Computed values

[r2SCANh] rhombohedral nickel phosphate (R-3m): magnetic moment = 0.00 Bohr magnetons per atom
[DFT (r2SCAN)] alpha-dicalcium silicate (P-3m1): clamped-ion permittivity ε_∞ computed with the r2SCAN functional = 3.11
[DFT (r2SCAN)] tetragonal CaLa3Mg5 (P4/nmm): volume per atom = 30.4 Å³ per atom
[r2SCAN+U] NaTlRhMo2O3(PO4)3 (Pmn21): modulus of rigidity = 62 GPa, modulus of elasticity in tension = 161 GPa
[DFT (r2SCAN)] rhombohedral YRu3Te3O18 (R32) (remark: the magnetic order is undecided): maximum magnetic moment on an individual atom = 1.45 μB, J_s = 0.10 T, energy of the lowest non-ferromagnetic order relative to the ferromagnetic state = -32 meV per magnetic atom
[PBEsol+DMFT at 600 K with a fixed double counting, paramagnetic] spinel copper cobalt sulfide, double counting: fixed, kelvin: 600: band gap of the paramagnetic state from DMFT = 0.0 eV, DMFT mass enhancement = 1.10, γ_DMFT per f.u. = 11.8 mJ/(mol K²), largest long-lived local moment of the paramagnet along a single axis from dynamical mean-field theory = 0.10 μB, maximum DMFT instantaneous local moment √⟨m_z²⟩ = 1.31 μB; vs experiment: CuCo2S4 (Fd-3m): band gap 0 eV (a metal, no gap)
[DFT (r2SCAN)] cubic LiMnGe (F-43m): ΔE_f = -0.18 eV/atom
[DFT (r2SCAN)] cubic niobium carbide: magnetic moment = 0.00 Bohr magnetons per atom
[DFT (r2SCAN)] rhombohedral Y2Fe2C (R-3m): ΔE_f = 0.08 eV/atom
[DFT (r2SCAN)] cubic LiMn2Zn (F-43m): ΔE_f = -0.03 eV/atom
[DFT (r2SCAN)] BaAg3P (Cmcm): volume per atom = 24.3 Å³ per atom
[r2SCAN+rVV10] tetragonal RuIr2O7 (P42/mnm): volume per atom = 10.9 Å³ per atom
[DFT (r2SCAN)] monoclinic Sn3MoO6 (P21/c): magnetic moment = 0.00 Bohr magnetons per atom
[DFT (r2SCAN)] triclinic Hf2GeO2 (P-1): volume per atom = 15.2 Å³ per atom
[r2SCAN+U] alpha-cobalt pyrophosphate (P21/c): ΔE_f = -2.13 eV/atom
[DFT (r2SCAN)] triclinic Ca3TiO5 (P1): theoretical density = 3.29 g cm⁻³, formation energy ΔE_cp relative to the most competing phases = 142 meV atom⁻¹, E_coh = 6.00 eV/atom